Computed values

Be12Hf [I4/mmm] was studied in PET-OMat-S (machine-learned potential), where its formation enthalpy equals -0.18 eV/atom.
Within PW91, Sr2ZrHfO6 [I4/m] is found to have a calculated band gap Eg of 3.94 eV.
Within PBE, Ti2SnO6 [C222] (in the unit cell of Ti2GeO6) is found to have a lowest zone-centre optic mode frequency (negative when imaginary) of -130.0 1/cm and a mean electronic dielectric constant ε∞ of 3.250.
ordered Zr0.5Ti0.5O2 [Cm] (+3% (001) biaxial strain) was studied in PET-OMat-S+D3(BJ) (machine-learned potential) (remark: doubtful), where its elastic strain energy equals 15.80 meV per atom and its average in-plane stress (tensile positive) equals 6.222 GPa.
Within LDA, ScVSe2Te2 [P-6m2] is found to have a N(E) within ~0.2 eV of EF of 0.696 states/eV per atom, a spin polarization around the Fermi energy of -20.97 % and a largest local spin magnetic moment μ_spin of 0.584 Bohr magnetons.
Within PBE, V6BiSb [P-6m2] (+3% (11-20) biaxial strain) is found to have a N(E) within ~0.2 eV of EF of 0.830 states/eV per atom, an elastic strain energy of 18.73 meV per atom and an average in-plane stress (tensile positive) of 6.521 GPa.
Within HSE06@PBE, CsO3Cl [Pmn21] (+1.5% biaxial strain in the (100) plane) is found to have a calculated band gap Eg of 7.01 eV.
Within PBEsol, MnFePt2Ni4 [C2/m] (+2.25% uniaxial strain along [001], other dimensions held) is found to have a magnetic moment per atom of 1.22 μ_B/atom.
gallium(III) phosphide (GaP) (in the unit cell of GaAs) was studied in PET-MAD-S 1.6 (machine-learned potential) (remark: without LO-TO splitting), where its ω_max(Γ) equals 305 1/cm. When unstrained GaP (F-43m) is measured, the highest zone-centre phonon is 364.2 cm⁻¹ (far-infrared ellipsometry).
Within AM05, Ir2Ni6GeSi3 [Pm] (remark: doubtful: it includes the strain energy of another functional's geometry) is found to have a formation enthalpy of -0.57 eV/atom.
Within PBE, Sr2BiNbO6 [P4/mmm] (under 20 GPa pressure) is found to have an average volume per atom of 13.7 Å³ per atom.
Hf2V2GeSi [P4mm] was studied in SevenNet-l3i5 (machine-learned potential), where its GH equals 41.56 GPa, its Hill-averaged Young's modulus equals 114.0 GPa, its elastic stiffness c11 equals 179.0 GPa, its elastic stiffness c12 equals 166.2 GPa, its elastic stiffness c13 equals 94.22 GPa and its elastic stiffness c33 equals 264.3 GPa.